VPt3Zn2 in P4/mmm, -1.6% biaxial strain in the (001) plane / SevenNet-l3i5 (machine-learned potential) / elastic strain energy: 5.408 meV/atom / mean in-plane stress σ∥ (positive = tensile): -3.824 GPa
Fe3S4 in R-3m / rVV10 / density: 4.631 g/cm³ / a-axis lattice constant: 3.271 Å / unit cell dimension c: 34.34 Å; vs experimental value: a = 3.47, c = 34.5 Å (smythite); Fe3S4 (greigite, Fd-3m): density = 4.079 g/cm³ (calculated from X-ray cell)
titanium monoxide (TiO) in P-62m / r²SCAN / a-axis lattice constant: 4.979 Å / unit cell dimension c: 2.867 Å / density: 5.169 g/cm³ / average distance from each atom to its closest neighbor: 2.008 Å; vs experimental value: a = 4.994, c = 2.877 Å (single crystal, X-ray diffraction); TiO (cubic, Fm-3m): density = 4.95 g/cm³ (298 K)
antiperovskite Sc3InN, at 4.5 GPa / PET-OMAD-S (machine-learned potential) / average volume per atom: 17 Å3/atom; vs experimental value: Sc3InN (Pm-3m) at ambient pressure: volume = 17.60 Å³/atom (diffraction)
gamma-silicon nitride, +1.6% uniaxial strain along [110] / PBEsol / calculated band gap Eg: 3.0 eV; vs experimental value: unstrained Si3N4 (cubic spinel, Fd-3m): band gap = 4.8 eV (powder, soft X-ray absorption and emission spectroscopy)
wolframite-type indium tantalate / mBEEF / electron band mass: 1.03 mₑ
MnO4 in P2/m, spins alternating (001) planes / TM / electronic DOS in a window of about ±0.4 eV centered on the Fermi energy: 0.554 states/eV per atom / highest spin magnetic moment among all atomic sites: 2.021 Bohr magnetons
ScB12 in Fm-3m, at 3 GPa / SCAN / electronic DOS in a window of about ±0.4 eV centered on the Fermi energy: 0.076 states/eV per atom
Hf2Ti2Mn3Ir in Pmmm / r²SCAN (remark: doubtful) / net spin moment: 0.2 μB per atom
Mn2AlIn in P4/mmm / HISS / net spin moment: 2.1 μB per atom
CaLaPt2Ni6B2 in P6/mmm, -1% biaxial strain in the (0001) plane / PET-OMat-S (machine-learned potential) / elastic strain energy: 2.289 meV/atom / mean in-plane stress σ∥ (positive = tensile): -2.666 GPa
InNbF5 in Imma / PBEsol / average volume per atom: 19 Å3/atom
Na2Sn3GeTe6 in C2/m, on the lattice of Ag2Sn3GeTe6 / r²SCAN / average distance from each atom to its closest neighbor: 3.002 Å / mean distance d_avg of the 6 nearest atoms from the Na site: 3.060 Å
zinc nitride fluoride (Zn2NF) in I4_1/amd / r²SCAN / density: 6.145 g/cm³ / a-axis lattice constant: 4.139 Å / unit cell dimension c: 10.33 Å / mean distance d_avg of the 5 nearest atoms from the Zn site: 2.120 Å
LaYScGaC in Pmmm, +1.6% biaxial strain in the (001) plane / PBEsol / electronic DOS in a window of about ±0.4 eV centered on the Fermi energy: 0.582 states/eV per atom / elastic strain energy: 5.063 meV/atom / mean in-plane stress σ∥ (positive = tensile): 2.460 GPa
Ti3Co4Ag in R-3m / PBEsol / formation enthalpy: -0.3 eV/atom